MgCu (P4mm, No. 99), neutral Cu vacancy (VCu) (14-fold site), in the copper-rich limit, using a cell of 24 atoms; PET-OMat-S (machine-learned potential); formation energy E_f: 0.8 eV
NbCrN₂ (P3m1, No. 156); PET-OMat-S (machine-learned potential); volume per atom: 12 Å³ per atom
WMoS₂Se₂ (Cm, No. 8), freestanding sheet, 2L; SCAN (remark: doubtful); conduction band minimum below the vacuum level: 3.7 eV
CuBiOTe(1 0 0) surface (P4/nmm, No. 129), film thickness 6.0 Å; DFT-r2SCAN; computed bandgap: 0.0 eV [experiment: bulk CuBiOTe (P4/nmm): band gap = 0.4 eV (approximate value)]
Rh (Fm-3m), neutral O interstitial, 27-atom cell; DFT-PBE; DOS near EF (about ±0.4 eV): 1.409 states/eV per atom
Pb₃SSeTe(11-20) surface (P3m1, No. 156), film thickness 8.6 Å; HSE06@PBE; computed minimum direct band gap: 1.576 eV
Si₂GeC(0 1 0) surface (Cm, No. 8), film thickness 6.9 Å; DFT-PBEsol; IP: 4.5 eV
AlGa₂As₃ (I-4m2, No. 119); DFT-PBE; lattice parameter a: 4.060 Å; c: 17.20 Å; mass density: 4.581 g/cm³; mean nearest-neighbour distance: 2.483 Å; Al–neighbour distance averaged over the 4 closest atoms: 2.480 Å
Mg₃ZnS₃O (Amm2, No. 38), neutral Mg vacancy (VMg) (next to 2 O), supercell size: 32 atoms; DFT-PBEsol (remark: doubtful); total spin magnetic moment of the cell: 0.145 Bohr magnetons; largest on-site spin moment: 0.022 Bohr magnetons
CsCl-type rubidium iodide (Pm-3m, No. 221); DFT-PBEsol; volume per atom: 41 Å³ per atom [experiment: RbI (Fm-3m): volume = 49.21 Å³/atom (diffraction)]
hafnium nitride(11-20) surface (P6₃mc, No. 186), film thickness 5.2 Å; rev-vdW-DF2; computed bandgap: 0.0 eV [experiment: bulk HfN (Fm-3m): band gap = 0 eV (a metal, no gap)]
HfNb₂Zr₃C₃N₃(10-10) surface (P31m, No. 157), film thickness 4.8 Å; PET-OMAD-S (machine-learned potential); surface formation energy: 2.9 J m-2
Na₂SrV₄O₁₂ (P4/nbm, No. 125); DFT (LDA) (remark: doubtful: it includes the strain energy of another functional's geometry); ΔHf: -2.7 eV/atom
ilmenite (TiFeO₃), (10-11) facet, film thickness 8.3 Å; DFT-r2SCAN; IP: 4.1 eV
OsO2 (P42/mnm), P substituting for O, 1 in 16; DFT-PBEsol; substitution energy: 3.3 eV
zinc-blende AlAs (F-43m), (110) surface, 6.1 Å film; DFT-PBE; IP: 5.3 eV [experiment: AlAs (F-43m): ionisation energy = 6 eV]